{"formula": "CdPtSi", "sg": "P4/nmm", "xc": "r2SCAN meta-GGA", "atomic volume [Å3/atom]": 18.5}
{"formula": "alpha-GaAgO2", "xc": "r2SCAN+rVV10", "atomic volume [Å3/atom]": 11.8, "experiment": "GaAgO2 (Pna21): volume = 13.59 Å³/atom (293 K, diffraction)"}